At the HSE06 level, germanium oxide [Pna21] (remark: doubtful: it includes the strain energy of another functional's geometry) shows a ΔEf of -1.74 eV/atom. In experiments on GeO2 (phase not stated), the formation enthalpy is -580 kJ/mol (298 K). At the r2SCAN level, In5NP4 [R3m] (+3% strain along [0001], no Poisson relaxation) shows an E(ε) − E(0) of 9.257 meV atom⁻¹ and a uniaxial stress (tension positive) of 4.101 GPa. According to r2SCAN, carobbiite (potassium fluoride) (-1.6% (111) biaxial strain) (remark: without LO-TO splitting) has a highest-frequency Γ mode without LO–TO splitting of 208 cm-1. Experimentally, unstrained KF (Fm-3m) has a highest zone-centre phonon of 185.8 cm⁻¹. At the r2SCAN level, B3As2Sb [P3m1] ((10-10) biaxial strain, ε∥ = -2.25%, ε⊥ = 0) shows an E(ε) − E(0) of 17.20 meV atom⁻¹ and a half-trace of the in-plane stress tensor (compression negative) of -8.399 GPa. According to PBEsol, Na4Au2PBi [Amm2] has a θD^el of 174.9 K. At the PBEsol level, K2TeBr4I2 [I4/m] (+1.5% (001) biaxial strain) shows an E(ε) − E(0) of 0.601 meV atom⁻¹ and a half-trace of the in-plane stress tensor (compression negative) of 0.170 GPa. According to r²SCAN+D3(BJ)-ATM, TiRhCu [C2/c] (+4.5% biaxial strain in the (010) plane) has an average volume per atom of 14.5 Å^3/atom. At the rVV10 level, ordered CdBr0.75Cl1.25 [Pm] shows a bulk modulus B0 of 23 GPa. At the PBEsol level, Sr3PtO4 [I4/mmm] (remark: doubtful: two programs disagree under PBEsol) shows a ΔEf of -2.21 eV/atom. At the r²SCAN+rVV10 level, Sn2Cd2SeTe3 [R3m] (at the lattice parameters of Sn2Ge2SeTe3) shows a theoretical VBM–CBM gap of 0.00 eV. At the r2SCAN level, ordered Al0.25In0.75P [P-43m] (remark: without LO-TO splitting) shows a highest-frequency Γ mode without LO–TO splitting of 394 cm-1. At the SevenNet-0 (machine-learned potential) level, AlCoMoNi [Pmmm] shows a bulk modulus B0 of 194 GPa. According to PBEsol, RuPtGa2 [Fm-3m] (remark: doubtful) has a Fermi velocity averaged over the Fermi surface of 4.402 10⁵ m/s. At the WC level, CaLa2Cu [P4/mmm] shows a ΔEf of -0.01 eV/atom. At the PET-OMat-S (machine-learned potential) level, PtAl4Sn [P4/mmm] shows an average volume per atom of 20.2 Å^3/atom. At the GAM level, Ca2LaTaO6 [R-3] (at the lattice parameters of Sr2LaTaO6) (remark: without LO-TO splitting) shows a highest-frequency Γ mode without LO–TO splitting of 674 cm-1.